Calculated properties

## AlFe6TaTi2Si2 in Immm, #71
r2SCAN+rVV10 results
formation energy: -0.4 eV/atom

## ZnLi2SiSe4 in Pmn21, #31, (010) facet, against: water
r2SCAN+rVV10 results
semilocal ionisation energy: 5.54 eV
semilocal electron affinity: 3.08 eV

## Ti4CuTe8 in P3m1, #156
DFT (r2SCAN) results
formation energy: -0.7 eV/atom

## Gd2Ge2O7 in P41212
DFT (r2SCAN) results
remark: the magnetic order is undecided
magnetic moment: 0.0 μB/atom

## BiSb31O48 in P1, #1
r2SCANh results
theoretical band gap with spin-orbit coupling: 3.19 eV
density: 5.77 g/cm³
energy above competing phases: 9 meV/atom

## MgBeS2 in I-42d
r2SCAN, averaged at 300 K, over all directions results
mean hole mass: 1.09 mₑ

## Ba2P2S6 in P21/c, (110) surface
r2SCAN+rVV10 results
ionization potential: 5.8 eV

## AlMoP3O12 in R-3, #148
hybrid DFT (HSE06) results
theoretical band gap: 2.9 eV

## Ca3WO6 in P21/c, compare: structure
DFT (LDA) results
theoretical band gap in LDA: 3.21 eV
observed: band gap 3.6 eV (powder, diffuse reflectance)

## CuRuNi2La8 in Pm, #6, (010) facet
DFT (r2SCAN) results
remark: on the La4NiRu side of (010), C next to La, H to La and Ni
barrier to splitting gaseous CH4 in r2SCAN: 0.70 eV
barrier to splitting adsorbed CH4 in r2SCAN: 0.82 eV
transition-state energy for splitting CH4 in r2SCAN: 0.70 eV
energy of CH4's fragments side by side in r2SCAN: -0.78 eV

## Y2CaSe4 in I-42d, #122, neutral vacant yttrium site, Y-rich growth conditions
r2SCAN+rVV10 results
formation energy: 7.9 eV

## Mo2HfO6 in P21/c, #14
DFT (r2SCAN) results
shear modulus: 122 GPa
Young's modulus: 317 GPa

## Mn2Sr3O8 in R-3m, #166
DFT (r2SCAN) results
largest atomic moment: 1.44 μB
magnetisation: 0.00 T
lead of parallel spins over the best other order: -6 meV per magnetic atom

## MnTiGe in P-62m, #189
DFT (r2SCAN) results
largest atomic moment: 3.38 μB
magnetisation: 0.66 T
size of the spin polarisation at Fermi level: 22 %
lead of parallel spins over the best other order: 118 meV per magnetic atom

## Ti12SiN16 in I-43m, #217
DFT (r2SCAN) results
density: 4.73 g/cm³
energy above competing phases: 36 meV/atom
cohesive energy: 6.46 eV/atom
states at Fermi level: 0.29 per eV per atom

## Si33C31 in Pm, #6
DFT (r2SCAN) results
bulk modulus: 219 GPa